Calculated properties

With MACE-MPA-0 (machine-learned potential), we obtain for MgZn5O6 (P-3m1, no. 164) an atomic volume of 10.1 A^3/atom. Calculations on PbSn4SeTe4 (I4mm, no. 107) (under biaxial strain of +1% in the (100) plane) with GGA-PBEsol yield an atomic volume of 31.1 A^3/atom. Calculations on zinc-blende Si0.5Ge0.5 (under biaxial strain of -1% in the (110) plane) with r2SCAN meta-GGA yield an atomic volume of 21.0 A^3/atom. Calculations on LiAgIn2 (Fm-3m, no. 225) with vdW-DF yield an atomic volume of 22.2 A^3/atom. Calculations on Ti3Zn2Ga (P4/mmm, no. 123) (under biaxial strain of +1.5% in the (001) plane) with SCAN+rVV10 yield an atomic volume of 15.2 A^3/atom. With r2SCAN+rVV10, we obtain for NaScAg2Cl6 (R3) an atomic volume of 23.3 A^3/atom. With GGA-PBEsol, we obtain for Cu2CoCrO4 (C2/m, no. 12) (under biaxial strain of +2.4% in the (001) plane) an atomic volume of 10.4 A^3/atom. Calculations on BSe (R-3m) (+0.8% biaxial strain in the (0001) plane) with r2SCAN+D4 yield an atomic volume of 16.5 A^3/atom. With SevenNet-0 (machine-learned potential), we obtain for MgInBr2Cl (P4/mmm, no. 123) an atomic volume of 28.6 A^3/atom. With SCAN, we obtain for SrSnSSe (Pmm2, no. 25) an atomic volume of 28.3 A^3/atom. With mBEEF, we obtain for NaCuC2 (P4/mmm, no. 123) (-0.5% [100] uniaxial strain) an atomic volume of 17.3 A^3/atom. With GGA-PBEsol, we obtain for ZrMo2O8 (Pmn21) an atomic volume of 18.0 A^3/atom. Experiment gives it a volume of 17.87 Å³/atom (diffraction). With optB88-vdW, we obtain for Cd3N2 (P-3m1) an atomic volume of 15.6 A^3/atom. With GGA-PBEsol, we obtain for Cd2HgZnSe4 (P3m1, no. 156) an atomic volume of 26.8 A^3/atom. With LAK, we obtain for B19 VPt (Pmma, no. 51) an atomic volume of 14.4 A^3/atom. Experimentally, VPt (P4/mmm) has a volume of 14.08 Å³/atom (diffraction). Calculations on CaGeS2 (Pm, no. 6) with SCAN+rVV10 yield an atomic volume of 22.2 A^3/atom. Calculations on TiHfSSe3 (P3m1, no. 156) with rVV10 yield an atomic volume of 23.5 A^3/atom. With GGA-PBEsol, we obtain for Li2InGaSe4 (I-4, no. 82) an atomic volume of 24.4 A^3/atom. Calculations on Ni3IrCo4 (C222, no. 21) with r2SCAN meta-GGA yield an atomic volume of 11.3 A^3/atom. Calculations on CaAl2B2O7 (R32, no. 155) (P = 2 GPa) with HISS yield an atomic volume of 12.8 A^3/atom. Calculations on Mo3Sb (Pm-3n, no. 223) with HSE06 hybrid DFT yield an atomic volume of 16.2 A^3/atom. Calculations on Cs2CaBrClI2 (Immm) with GGA-PBEsol yield an atomic volume of 41.1 A^3/atom. Calculations on Pd3AuInSn (P3m1, no. 156) with HSE06 hybrid DFT yield an atomic volume of 17.1 A^3/atom. Calculations on CsYS2 (R-3m, no. 166) with r2SCAN50 yield an atomic volume of 28.8 A^3/atom.